First-principles data

CoPd2Au2Cu (space group #6), +2% equibiaxial strain in (001) by EAM (force field) → volume 14.9 A^3/atom
Au (space group #225) by WC → volume 17.1 A^3/atom; vs measured: volume = 16.88 Å³/atom (293 K, diffraction)
IrFe (space group #166) by LDA → volume 12.4 A^3/atom
zinc-blende CdTe (space group F-43m) by PBE+D3(BJ) → volume 34.3 A^3/atom; vs measured: volume = 34.01 Å³/atom (diffraction)
PbSi3Ge4 (space group #25) by PBEsol → volume 23.3 A^3/atom
SnGe3Si2N8 (space group #6), +2.4% uniaxial strain parallel to [100] by MACE-MPA-0 (machine-learned potential) → volume 12.8 A^3/atom
GeSSe (space group #156) by rev-vdW-DF2 → volume 21.7 A^3/atom
PtNiAl3 (space group #156), +0.8% uniaxial strain parallel to [1-100] by PBE → volume 15.2 A^3/atom
InGa3Sb4 (space group P3m1), -1.5% biaxial strain in the (0001) plane by PBE → volume 31.2 A^3/atom
HfN (space group #216) by PET-OMAD-S (machine-learned potential) → volume 14.4 A^3/atom; vs measured: HfN (Fm-3m): volume = 11.53 Å³/atom (diffraction)
CoAg3 (space group #187), -1% equibiaxial strain in (0001) by EAM (force field) → volume 15.5 A^3/atom
Al3Fe (space group #221), -3.6% equibiaxial strain in (110) by rev-vdW-DF2 (remark: doubtful) → volume 13.0 A^3/atom
half-Heusler MgCuBi by PBEsol → volume 21.2 A^3/atom
In2Ga3As5 (space group #5), -2.4% uniaxial strain parallel to [100] by PBEsol → volume 24.5 A^3/atom
SnPbSeTe (space group #8) by SevenNet-l3i5 (machine-learned potential) → volume 31.5 A^3/atom
Pb2Si2CGe3 (space group #6) by SevenNet-0 (machine-learned potential) → volume 24.2 A^3/atom
Ni4Hg3Sn3 (space group P2/m), +1.5% biaxial strain in the (001) plane by LDA → volume 17.1 A^3/atom
BaSrZr2O6 (space group P4/mmm) by r²SCAN → volume 14.6 A^3/atom
Hg2SeTe (space group C2/m) by PET-MAD-S 1.6 (machine-learned potential) → volume 28.7 A^3/atom
B2 WMo (space group Pm-3m) by PET-OMat-S (machine-learned potential) → volume 16.0 A^3/atom
TaNbSe8 (space group #89), -1.5% equibiaxial strain in (001) by PBE → volume 22.6 A^3/atom
Ga5P3As2 (space group #44) by PBEsol → volume 21.1 A^3/atom
hexagonal Mg2Ni by r²SCAN → volume 16.7 A^3/atom; vs measured: volume = 17.25 Å³/atom (diffraction)
arsenopyrite (FeAsS), +2% equibiaxial strain in (100) by PBEsol → volume 14.4 A^3/atom; vs measured: unstrained FeAsS (P21/c): volume = 14.62 Å³/atom (diffraction)
SiSn (space group F-43m) by PET-OMat-S (machine-learned potential) → volume 28.0 A^3/atom
As2Te3 (space group #12), +1.6% uniaxial strain parallel to [100] by PBEsol+D3 → volume 27.7 A^3/atom; vs measured: unstrained As2Te3 (C2/m): volume = 28.47 Å³/atom (diffraction)
La2ScTiO6 (space group #123), pressure: 2 GPa by PBE → volume 12.8 A^3/atom
ScIn2AlO6 (space group #146) by SevenNet-l3i5+D3(BJ) (machine-learned potential) → volume 11.4 A^3/atom
CdHgSeTe (space group #156) by PBEsol → volume 31.6 A^3/atom
Ni2AgSn (space group Fm-3m) by r²SCAN → volume 14.3 A^3/atom
NbW3CrN5 (space group #156), -1.5% equibiaxial strain in (0001) by PET-OMat-S (machine-learned potential) → volume 10.0 A^3/atom
GeScInTe4 (space group #66) by PET-MAD-S 1.6 (machine-learned potential) → volume 30.2 A^3/atom